In experiments on Sr(NO3)2 (Pa-3), the shear modulus is 11.5 GPa (293 K, Hill average of single-crystal elastic constants), the Young's modulus is 36 GPa (298 K, Hill average of single-crystal elastic constants), the Poisson's ratio is 0.302 (298 K, Hill average of single-crystal elastic constants), the C11 is 42.55 GPa (cubic, single crystal, 293 K) and the C12 is 29.2 GPa (at 293 K). HSEsol predicts that Sr(NO₃)₂ (strontium dinitrate) in Pa3̄, no. 205 has an isotropic shear modulus of 13.4 GPa, a polycrystalline Young's modulus E of 35.8 GPa, a Poisson's ratio of a randomly oriented polycrystal of 0.334, an elastic constant C11 of 47.2 GPa, an elastic constant C12 of 30.4 GPa and an elastic constant C13 of 30.4 GPa.
Measurements on Ni3Sn4 (C2/m) find a shear modulus of 50 GPa (293 K, from Young's modulus and Poisson's ratio measured in compression), a Young's modulus of 133.3 GPa (298 K) and a Poisson's ratio of 0.33 (static compression test). r2SCAN0 gives Ni₃Sn₄ in C2/m, no. 12 an isotropic shear modulus of 60.4 GPa, a polycrystalline Young's modulus E of 156 GPa, a Poisson's ratio of a randomly oriented polycrystal of 0.292, an elastic constant C11 of 228 GPa, an elastic constant C12 of 85.4 GPa and an elastic constant C13 of 71.9 GPa.